DFT results

Compound & Symmetry & System & measured & Functional & Remark & Result \\
\hline
Ti$_{4}$InPbN$_{2}$ (titanium indium lead nitride) & P-6m2, #187 & using the Ti$_{4}$InGeN$_{2}$ cell parameters & - & r2SCAN meta-GGA & - & density of states N(E) averaged over approximately E$_{F}$ ± 0.2 eV 0.636 states/eV per atom \\
HfPd$_{3}$Si$_{5}$ (hafnium palladium silicide) & Imm2, #44 & - & - & LAK & - & density of states N(E) averaged over approximately E$_{F}$ ± 0.2 eV 0.283 states/eV per atom \\
Mo-Cu compound Mo$_{4}$Cu$_{3}$ & Fmmm, #69 & using the Mo$_{4}$Ag$_{3}$ cell parameters & - & DFT (PBEsol) & - & density of states N(E) averaged over approximately E$_{F}$ ± 0.2 eV 0.780 states/eV per atom \\
HfVSeTe$_{3}$ & Pm, #6 & - & - & EV93 & - & density of states N(E) averaged over approximately E$_{F}$ ± 0.2 eV 0.421 states/eV per atom; degree of spin polarisation around E$_{F}$ 59.04 %; maximum spin magnetic moment on a single atom 1.567 μ_B \\
Sr$_{2}$IrPtSi$_{2}$ (strontium iridium platinum silicide) & P-4m2, #115 & applied [100]–[001] shear of +3.6% & - & DFT (PBEsol) & - & density of states N(E) averaged over approximately E$_{F}$ ± 0.2 eV 0.326 states/eV per atom; strain energy 2.910 meV atom⁻¹; shearing stress (τ) 1.112 GPa \\
Fe-Sn compound Fe$_{3}$Sn & P6$_{3}$/mmc, #194 & +1% isotropic strain within the (10-10) plane & unstrained Fe3Sn (P63/mmc): ordered moment = 2.27 μB (single crystal, for Fe, 2 K, SQUID saturation magnetisation per Fe) & r2SCAN meta-GGA & - & density of states N(E) averaged over approximately E$_{F}$ ± 0.2 eV 0.513 states/eV per atom; degree of spin polarisation around E$_{F}$ -32.65 %; maximum spin magnetic moment on a single atom 2.809 μ_B \\
AlB2-type PuB2 & P6/mmm & +3% uniaxial strain along [0001] & - & DFT (PBEsol) & not the ground state & density of states N(E) averaged over approximately E$_{F}$ ± 0.2 eV 1.802 states/eV per atom; ⟨v$_{F}$⟩ 1.315 10⁵ m/s; degree of spin polarisation around E$_{F}$ 73.24 %; maximum spin magnetic moment on a single atom 3.685 μ_B; strain energy 9.390 meV atom⁻¹; tension-positive uniaxial stress 8.797 GPa \\
Zr-Pd-Au-Tl compound ZrPdAuTl & F-43m, #216 & - & - & HSE06 hybrid DFT & - & density of states N(E) averaged over approximately E$_{F}$ ± 0.2 eV 0.302 states/eV per atom; ⟨v$_{F}$⟩ 8.270 10⁵ m/s \\
2Ha-TaSe$_{2}$ & - & -3% uniaxial strain parallel to [11-20] & - & DFT-LDA & - & density of states N(E) averaged over approximately E$_{F}$ ± 0.2 eV 0.816 states/eV per atom \\
Mo-Pd-Rh compound MoPd$_{3}$Rh$_{5}$ & Imm2, #44 & - & - & HSEsol & - & density of states N(E) averaged over approximately E$_{F}$ ± 0.2 eV 0.674 states/eV per atom \\
Hg-Pb-Bi compound Hg$_{2}$PbBi$_{5}$ & Cm, #8 & +2.4% isotropic strain within the (010) plane & - & r2SCAN meta-GGA & - & density of states N(E) averaged over approximately E$_{F}$ ± 0.2 eV 0.459 states/eV per atom \\
CoPtFe6 & P-6m2 & - & - & PBEsol+SOC & not the ground state & density of states N(E) averaged over approximately E$_{F}$ ± 0.2 eV 1.139 states/eV per atom; maximum spin magnetic moment on a single atom 2.667 μ_B; largest single-atom μ$_{orb}$ (magnitude) 0.127 μ_B \\